Calculated properties

Crystal	Symmetry	System	Functional	Remark	Result	measured
monoclinic wolframite NbScO4	-	-	GGA-PBEsol	-	density 4.844 g/cm³; mean distance to the nearest neighbour 1.940 Å; lattice constant a 4.812 Å; lattice constant b 5.667 Å; lattice constant c 5.076 Å; β of the conventional cell 91.16 °	-
Zr2CSi	Pmmn	pressurized to 12 GPa	PET-MAD-S 1.6 (machine-learned potential)	-	volume 15.1 Å³/atom	-
Ti5SiN8	F-43m	-	GGA-PBE	-	hole mass (harmonic mean over directions) 0.621 m_e	-
Ga2Y	P6/mmm	uniaxial strain ∥ [0001]: +3%	GGA-PBEsol	-	volume 20.6 Å³/atom	unstrained Ga2Y (P6/mmm): volume = 21.05 Å³/atom (diffraction)
CrNb2Hf2N5	I4/mmm	under biaxial strain of -2.4% in the (001) plane	GGA-PBEsol	-	lattice constant a 3.032 Å; lattice constant c 22.17 Å; density 10.83 g/cm³; mean distance to the nearest neighbour 2.115 Å; shortest distance from N to its first shell of neighbours 2.045 Å; longest distance from N to its first shell of neighbours 2.358 Å	-
ferroelectric LiNbO3	R3c	started as Cc	HSE06@PBE	-	calculated band gap 5.45 eV	optical gap = 3.78 eV
half-Heusler SnPtHf	-	-	LDA	-	hole mass (harmonic mean over directions) 0.398 m_e	-
Ga2NI	P3m1	-	HSEsol	-	calculated band gap 0.00 eV	-
AlGa5N6	R3	uniaxial strain ∥ [0001]: +1%	r2SCAN+D3(BJ)	-	hole mass (harmonic mean over directions) 0.551 m_e	-
WHfO5	Pm	[010]–[001] shear strain: +2.4%	PET-MAD-S 1.6 (machine-learned potential)	-	energy relative to the unstrained cell 0.274 meV/atom; shear stress 1.032 GPa	-
TiTa3Mo4	Cmm2	+0.5% biaxial strain in the (010) plane	PET-OMat-S (machine-learned potential)	-	energy relative to the unstrained cell 0.728 meV/atom; mean in-plane stress, positive in tension 1.324 GPa	-
MnAu	Pm-3m	-	r²SCAN	not the ground state	density of states within about 0.2 eV of the Fermi level 0.411 states/eV per atom; mean Fermi velocity 9.550 10⁵ m/s; spin polarisation near the Fermi level -32.82 %; largest spin moment on one atom 4.167 μB	MnAu (CsCl type, tetragonally distorted at room temperature, P4/mmm): ordered moment = 4.6 μB (for Mn, extrapolated to 0 K)